Computed values

LDA run on vacancy-compensated Ca-substituted B1-GaN (dopant cation fraction 6.25%, 2.08% of N sites empty), zero stress, one Ga45Ca3N47 special quasirandom structure (SQS) (remark: not checked against measurements) finished: lattice constant a = 4.265 Å
GGA-PBEsol run on perovskite (SrTiO3)_4 cell with La occupying 2 of the Sr positions and 1 more left vacant, lowest arrangement found, stress-free, space group Amm2, pseudocubic axes a ≤ b ≤ c (remark: not checked against measurements) finished: lattice constant a = 3.836 Å, lattice constant b = 3.881 Å, lattice constant c = 3.881 Å, volume per formula unit = 57.78 Å³, mean bond angle at the anions that join octahedra = 165.0 degrees
r2SCAN+rVV10 run on (110)-oriented TiO2/ZrO2 superlattice in the rutile structure, 3/1 cation-plane stacking, zero stress, Pm symmetry, ideal rutile axes a ≤ b (remark: not checked against measurements; the rutile cell can't hold a distortion that may lower it; functionals give different space groups) finished: lattice constant a = 4.680 Å, lattice constant b = 4.680 Å, lattice constant c = 3.047 Å, volume per formula unit = 33.35 Å³, largest deviation of a cell angle from 90° = 1.4 degrees
LDA run on polar Pca2₁ ZrO2 with cation-site Y and anion-site F fractions of 6.25% and 3.12% respectively, zero stress, one Zr30Y2O62F2 special quasirandom structure (SQS) (remark: not checked against measurements) finished: lattice constant a = 5.228 Å, lattice constant b = 5.032 Å, lattice constant c = 5.055 Å
r²SCAN run on La3Sn4 (space group Cmcm), lattice parameters a < b < c finished: lattice constant a = 4.583 Å, lattice constant b = 11.975 Å, lattice constant c = 15.997 Å; vs experiment: a = 4.514, b = 11.904, c = 15.838 Å (single crystal, single-crystal X-ray diffraction, on the paper's own axes)
r2SCAN+rVV10 run on rutile TiO2, (101) film at +2% biaxial strain, space group P1, the ideal rutile cell's axes (remark: not checked against measurements; its symmetry isn't settled) finished: lattice constant a = 4.638 Å, lattice constant b = 4.676 Å, lattice constant c = 2.940 Å, volume per formula unit = 31.86 Å³, largest deviation of a cell angle from 90° = 1.6 degrees
HSE run on wurtzite GaN with 16.7% Be and 16.7% Zr on the cation sublattice, zero stress, one Ga32Be8Zr8N48 special quasirandom structure (SQS) (remark: not checked against measurements) finished: lattice constant a = 3.214 Å, lattice constant c = 5.076 Å
r²SCAN run on layered hexagonal phase of AlN with an indium cation fraction of 8.33%, constrained to stay flat, in-plane cell vectors of the wurtzite phase's (0001) plane scaled by +2% biaxial strain, one special quasi-random Al44In4N48 cell (remark: not checked against measurements) finished: lattice constant a = 3.205 Å, lattice constant c = 4.423 Å
LDA run on wurtzite AlN containing 33.3 at.% chromium relative to total cations, zero stress, one Al32Cr16N48 special quasirandom structure (SQS) (remark: not checked against measurements) finished: lattice constant a = 3.113 Å, lattice constant c = 4.916 Å
GGA-PBEsol run on wurtzite Al0.75Sc0.25N containing 16.7 at.% gallium relative to total cations, (0001) growth plane, +3% biaxial strain, disorder represented by a single quasi-random Al28Sc12Ga8N48 supercell (remark: not checked against measurements) finished: lattice constant a = 3.329 Å, lattice constant c = 4.874 Å
LDA run on polar o-Hf0.25Zr0.75O2 with 6.25% of the cations replaced by Ce, zero stress, one Zr23Hf7Ce2O64 special quasirandom structure (SQS) finished: lattice constant a = 5.223 Å, lattice constant b = 5.034 Å, lattice constant c = 5.051 Å
r2SCAN+rVV10 run on rutile cell of 8 TiO2 formula units in which 4 Sc and 4 Sb occupy Ti sites, lowest arrangement found, stress-free, space group Cmmm, the ideal rutile cell's axes a ≤ b (remark: not checked against measurements) finished: lattice constant a = 4.753 Å, lattice constant b = 4.753 Å, lattice constant c = 3.135 Å, volume per formula unit = 35.39 Å³, largest deviation of a cell angle from 90° = 2.3 degrees
GGA-PBEsol run on layered hexagonal phase of AlN with a boron cation fraction of 8.33%, constrained to stay flat, in-plane cell vectors of the wurtzite phase's (0001) plane scaled by -1% biaxial strain, one special quasi-random Al44B4N48 cell (remark: not checked against measurements) finished: lattice constant a = 3.039 Å, lattice constant c = 4.640 Å
GGA-PBEsol run on C40 VSi2 (space group P6222) finished: lattice constant a = 4.5224 Å, lattice constant c = 6.3222 Å; vs experiment: a = 4.571, c = 6.372 Å
r2SCAN+rVV10 run on polar orthorhombic (Pca21) ZrO2 with Lu on 18.8% of the cation sites and compensating vacancies on 4.69% of the O sites, stress-free, one quasi-random Zr26Lu6O61 cell (remark: not checked against measurements; the polar phase is strongly distorted) finished: lattice constant a = 5.225 Å, lattice constant b = 5.119 Å, lattice constant c = 5.131 Å
GGA-PBEsol run on O-doped rock-salt (Fm3̄m) Ga0.75Sc0.25N with 6.25% O on the anion sublattice and 2.08% charge-compensating vacancies on the cation sublattice, zero stress, one Ga35Sc12N45O3 special quasirandom structure (SQS) (remark: not checked against measurements) finished: lattice constant a = 4.291 Å